formula; symmetry; system; expt.; functional; remark; result
CdZnS2; P3m1, #156; -; -; PBE; doubtful: it includes the strain energy of another functional's geometry; energy relative to the R3m phase 1.70 meV/atom
Hg2Zn6S7Se; P3m1; -1% biaxial strain in the (11-20) plane; -; PBE; -; "mh* (harmonic average over directions) 0.499 mₑ; strain energy 1.773 meV/atom; ⟨σ∥⟩ (tension positive) -1.090 GPa"
Sn2HfZrO6; P4/mmm, #123; at the lattice parameters of Pb2HfZrO6; -; PBEsol; doubtful; mh* (harmonic average over directions) 0.384 mₑ
Co3Ni2Si10; Immm, #71; -; -; MACE-MPA-0 (machine-learned potential); -; lowest zone-center optical phonon frequency (negative if imaginary) 85.92 cm-1
CuBiS2; P3m1, #156; at 6 GPa; -; PBEsol; -; "near-Fermi-level density of states (DOS, window half-width ≈ 0.2 eV) 0.563 states/eV per atom; average vF 4.381 10⁵ m/s"
Sr2TiSnO6; Fm-3m, #225; (001) plane strained biaxially by +1%; -; PBEsol; -; atomic volume 12.8 Å³/atom
CrRe2O9; P4/mmm, #123; -; -; MACE-MPA-0 (machine-learned potential); -; lowest zone-center optical phonon frequency (negative if imaginary) -205.7 cm-1
Si-I; -; -; smallest direct gap = 3.4 eV (diamond, approximate); HSE06@PBE; -; calculated direct band gap 3.299 eV
GeSb2P2I2; R3m, #160; -; -; PBE; -; ΔHf 0.09 eV per atom
CuAlCr4S8; F-43m, #216; -; ordered moment = 2.2 μB (for Cr, 2 K, powder neutron diffraction); PBE; -; maximum site-projected spin moment 2.898 μB
Hf3ZrS8; C2/m, #12; uniaxial strain ε = -0.8% along [001]; -; PBE+D3(BJ); -; atomic volume 21.5 Å³/atom
AgBi2S3Br; P21/m; +2.4% uniaxial strain along [100]; -; HSE06; -; calculated direct band gap 1.945 eV